Simulation summary

Q: What does r2SCAN meta-GGA give for epsilon1-Cu3Ge [Pmmn]?
A: The density ρ is 8.86 g/cm³, the energy relative to the most stable decomposition products is 10 meV per atom, the cohesive energy (E$_{coh}$) is 3.88 eV atom⁻¹ and the density of states at the Fermi energy is 0.26 per eV per atom.

Task: estimate the HSE06 hybrid DFT result for tetragonal In$_5$AsP$_4$ [I-4].
Answer: calculated E$_g$ (direct) 1.21 eV and calculated SOC-corrected band gap 1.16 eV

Q: What does r2SCAN meta-GGA give for the (112) surface of PrHfPd6 [P4/mmm]?
A: The E$_{vac}$ − E$_F$ is 4.15 eV.

Task: estimate the RPBE result for the (011) orthorhombic La$_3$Cu$_4$Sn$_4$ surface [Immm] (slab: large).
Answer: E$_{ads}$(H) from RPBE -0.15 eV, E$_{ads}$(O) from RPBE -0.95 eV and RPBE adsorption energy difference E$_{ads}$(H) − E$_{ads}$(O) 0.80 eV

Task: estimate the r2SCAN+rVV10 result for trigonal GeSiTe$_3$ [P-31m].
Answer: density ρ 5.51 g/cm³, energy relative to the most stable decomposition products 10 meV per atom, cohesive energy (E$_{coh}$) 3.33 eV atom⁻¹ and density of states at the Fermi energy 0.46 per eV per atom

Task: estimate the rev-vdW-DF2 result for rhombohedral MgIn$_2$S$_4$ [R-3m].
Answer: density ρ 3.78 g/cm³ and energy relative to the most stable decomposition products 21 meV per atom
Measurements on MgIn2S4 (spinel, Fd-3m) find a density of 4.132 g/cm³ (X-ray density).

Task: estimate the r2SCAN meta-GGA result for rhombohedral V$_{16}$Si$_7$CO$_{56}$ [R-3].
Answer: cell volume per atom 13.2 Å^3/atom

Task: estimate the r2SCAN+rVV10 result for the (10-10) hexagonal CaLaGe surface [P6$_3$/mmc].
Answer: E$_{vac}$ − E$_F$ 2.88 eV

Task: estimate the r2SCAN, an upper bound result for Mg2Zr5O12 [P-1].
Answer: E$_{nonpolar}$ − E$_{polar}$ 0.0 meV per atom and polarization switching barrier 0.0 meV per atom

Task: estimate the the study of a defect (r2SCAN, against HSE06's band edges, with one trapped carrier's self-interaction removed) result for Sc on Ge's site in ZnGeO3 [Pnma].
Answer: ΔH$_f$ of the defect at E$_F$ = E$_{VBM}$ + E$_g$/2 in its most favorable growth limit 1.18 eV

Q: What does band alignment in G0W0 (on r2SCAN's bands) give for the (110) cubic Ga$_7$AlAs$_8$ surface [F-43m]?
A: The quasiparticle ionisation energy (IE) from G_0W_0 is 5.84 eV, the EA (G0W0) is 4.16 eV, the CBM energy above the H⁺/H₂ redox level at pH 7 (G₀W₀) is -0.14 eV, the E(O2/H2O) − E$_{VBM}$ (G0W0, pH 7) is 0.59 eV and the limiting driving force for water splitting at pH 7 on the most stable surface (G0W0) is -0.14 eV.

Q: What does r2SCAN meta-GGA give for L12 MnPd$_3$?
A: The density ρ is 10.44 g/cm³, the energy relative to the most stable decomposition products is -1 meV per atom, the cohesive energy (E$_{coh}$) is 4.24 eV atom⁻¹ and the density of states at the Fermi energy is 0.79 per eV per atom.

Q: What does HSE06 hybrid DFT give for Si(CN2)2 [Pn-3m]?
A: The calculated E$_g$ (direct) is 5.56 eV.

Task: estimate the r2SCAN+rVV10 result for Zr3Pt3Sb4 [I-43d].
Answer: modulus of rigidity 57 GPa and Young's modulus of elasticity 150 GPa

Task: estimate the DFT-LDA result for hexagonal CaNi$_3$ZnAl [P-6m2].
Answer: density ρ 6.11 g/cm³, energy relative to the most stable decomposition products 37 meV per atom and density of states at the Fermi energy 0.47 per eV per atom

Task: estimate the RPBE result for the (10-13) trigonal Sc$_2$Hf$_3$N$_4$ surface [P-3m1].
Answer: E$_{ads}$(H) from RPBE -1.29 eV

Q: What does r2SCAN meta-GGA give for monoclinic Gd$_2$Si$_2$O$_7$ [P2$_1$/c]?
A: The cell volume per atom is 11.9 Å^3/atom.
When Gd2Si2O7 (P-1) is measured, the volume is 12.29 Å³/atom (diffraction).

Q: What does r2SCAN meta-GGA give for tetragonal Tb$_2$ZrAl$_9$ [P4/mmm]?
A: The signed spin polarisation of the current (majority +, minority −) is 0.00 %, the smallest unscreened plasma frequency for any polarisation direction is 5.11 eV, the maximum plasma frequency over all directions is 5.33 eV, the resistivity scaling figure of merit ρ$_0$ × λ is 17.3 10⁻¹⁶ Ω m², the ρλ along the best axis is 16.4 10⁻¹⁶ Ω m² and the ρ × λ (worst-case axis) is 19.4 10⁻¹⁶ Ω m².

Task: estimate the r2SCAN meta-GGA result for cubic Mo$_3$Ni [Pm-3n] (spin-unpolarized).
Answer: density ρ 10.04 g/cm³, cohesive energy (E$_{coh}$) 5.32 eV atom⁻¹ and density of states at the Fermi energy 1.046 per eV per atom

Q: What does r2SCAN meta-GGA give for orthorhombic CaNi$_5$Si$_3$ [Cmcm]?
A: The cell volume per atom is 13.6 Å^3/atom.

Task: estimate the HSE06 hybrid DFT result for orthorhombic AlHS [Pnnm].
Answer: calculated band-gap energy 4.42 eV

Task: estimate the r2SCAN+rVV10 result for Ca4NF5 [P2/m].
Answer: modulus of rigidity 35 GPa and Young's modulus of elasticity 92 GPa

Task: estimate the r2SCAN+rVV10 result for Ag3InGa2Se6 [I-4].
Answer: density ρ 5.71 g/cm³, energy relative to the most stable decomposition products 1 meV per atom and cohesive energy (E$_{coh}$) 3.38 eV atom⁻¹

Q: What does r2SCAN meta-GGA give for the (10-12) trigonal Hf$_2$ZrC$_3$ surface [P-3m1]?
A: The energy of fluorine adsorption with the regularized-restored SCAN (r²SCAN) functional is -0.99 eV.